Calculated properties

As measured, KCaCO3F (P-6m2) has a = 5.097, c = 4.455 Å.
Q: What does DFT-HSE06 give for KCaCO₃F in #187?
A: The unit cell dimension a is 5.119 Å, the lattice parameter c is 4.481 Å, the theoretical density is 2.583 g/cm³ and the ⟨d_NN⟩ is 1.773 Å.

Q: What does DFT-HSE06 give for Na₄ZnAsP in #160?
A: The frequency of the highest optical mode at Γ in the computed cell is 397.5 cm⁻¹ and the mixing enthalpy with respect to R-3m Na₄ZnAs₂ and R-3m Na₄ZnP₂ is 1.534 meV/atom.